Computed values

We ran MVS on Ag2LaYS4 (space group I-4m2) and found that its computed smallest valence-to-conduction band gap at the same k-point is 2.443 eV.

When RbCuWO₄ (space group I4̄, tetragonal) is calculated with HSE06 hybrid DFT, the computed smallest valence-to-conduction band gap at the same k-point is 3.539 eV.

We ran PBEsol+D3(BJ) on Li₂MgCdSb₂ (space group P4̄m2, tetragonal) (same cell size and shape as Li₂MgCdBi₂) and found that its computed smallest valence-to-conduction band gap at the same k-point is 0.834 eV.

When YSc₄GaN₆ (space group P3m1, trigonal) (same cell size and shape as YSc₄InN₆) is calculated with GW (G0W0 from HSE06), the computed smallest valence-to-conduction band gap at the same k-point is 2.355 eV.

We ran HSE06+D3 on C₆H₂Ga₂Cl₂O₄ (space group P1̄, triclinic) (-0.8% [100] uniaxial strain) and found that its computed smallest valence-to-conduction band gap at the same k-point is 2.731 eV, its total energy per atom referenced to zero strain is 0.216 meV per atom and its uniaxial stress (+ tensile, − compressive) is -0.084 GPa.

We ran optPBE-vdW on C₁₈H₁₀F₃NO₆S₄ (space group P1̄, triclinic) (pressurized to 1 GPa) and found that its computed smallest valence-to-conduction band gap at the same k-point is 0.928 eV.

Experimentally, FeSi (cubic FeSi (B20), P213) at ambient pressure has a smallest direct gap of 0.07 eV (single crystal, 7 K, spectroscopic ellipsometry). We ran DFT-LDA on ε-FeSi (space group P213) (at 4 GPa) (remark: doubtful: the gap is so narrow that the bands may be crossed or inverted) and found that its computed smallest valence-to-conduction band gap at the same k-point is 0.134 eV.

When carbon dioxide-III (-1.2% [100] uniaxial strain) is calculated with DFT-LDA, the computed smallest valence-to-conduction band gap at the same k-point is 6.750 eV.

When InAlPSb (space group P3m1, trigonal) (same cell size and shape as InGaPSb) is calculated with r2SCAN meta-GGA, the computed smallest valence-to-conduction band gap at the same k-point is 0.464 eV.

We ran HSE06 hybrid DFT on Ba2CdF6 (space group I4/mmm) and found that its computed smallest valence-to-conduction band gap at the same k-point is 7.076 eV.

We ran evGW0@PBEsol on Ga₃Al₃Sb₂PAs₃ (space group Cm, monoclinic) and found that its computed smallest valence-to-conduction band gap at the same k-point is 1.660 eV.

When HgZn₃Se₃Te (space group Imm2, orthorhombic) is calculated with HSE06 hybrid DFT, the computed smallest valence-to-conduction band gap at the same k-point is 0.993 eV.

As measured, unstrained Al2O3 (α (corundum), R-3c) has a band gap of 9.0 eV (approximate value). We ran HSE06 hybrid DFT on theta-Al2O3 (space group C2/m) (+1.12% shear strain between [100] and [010]) and found that its computed smallest valence-to-conduction band gap at the same k-point is 6.890 eV, its orientationally averaged effective hole mass (harmonic average) is 4.196 m₀, its total energy per atom referenced to zero strain is 0.463 meV per atom and its σ_shear is 1.482 GPa.

We ran GGA-PBEsol on ordered Hg₀.₂₅Zn₀.₇₅S (space group P3m1, trigonal) (under biaxial strain of +1% in the (0001) plane) and found that its computed smallest valence-to-conduction band gap at the same k-point is 0.840 eV.

We ran HSE06 hybrid DFT on Cd₂OSe (space group I4̄2d, tetragonal) (pressurized to 2 GPa) and found that its computed smallest valence-to-conduction band gap at the same k-point is 0.904 eV.

We ran AK13 on Mg₂Hg₃Se₄Te (space group Imm2, orthorhombic) and found that its computed smallest valence-to-conduction band gap at the same k-point is 0.876 eV.

We ran GGA-PBEsol on Mg5SeTe4 (space group I-4) and found that its computed smallest valence-to-conduction band gap at the same k-point is 2.285 eV.

When CdZnSi₂O₆ (space group P3m1, trigonal) is calculated with LDA (VWN), the computed smallest valence-to-conduction band gap at the same k-point is 0.350 eV.

We ran HSE06 hybrid DFT on Lu₂S₂Te (space group Immm, orthorhombic) and found that its computed smallest valence-to-conduction band gap at the same k-point is 2.863 eV.

We ran HSE06+D3(BJ) on C6H14P4O4Te2 (space group P-1) (-2.4% biaxial strain in the (001) plane) and found that its computed smallest valence-to-conduction band gap at the same k-point is 1.156 eV and its orientationally averaged effective hole mass (harmonic average) is 1.441 m₀.

When ordered GaP₀.₈Sb₀.₂ (space group R3m, rhombohedral) is calculated with AM05 (remark: doubtful: the gap is so narrow that the bands may be crossed or inverted), the computed smallest valence-to-conduction band gap at the same k-point is 0.038 eV.

When KCaPO₄ (space group P2₁/c, monoclinic) is calculated with GGA-PBEsol, the computed smallest valence-to-conduction band gap at the same k-point is 4.346 eV.

We ran r²SCAN0 on Cu₂GeSSe₂ (space group Cmc2₁, orthorhombic) (+3.38% shear deformation between [100] and [010]) and found that its computed smallest valence-to-conduction band gap at the same k-point is 1.957 eV.

In experiments on unstrained HgCl2 (Pnma), the band gap is 4.4 eV. We ran HSE06 hybrid DFT on HgCl₂ (mercuric chloride) (space group R3̄m, rhombohedral) (same cell size and shape as CdCl₂) and found that its computed smallest valence-to-conduction band gap at the same k-point is 3.450 eV.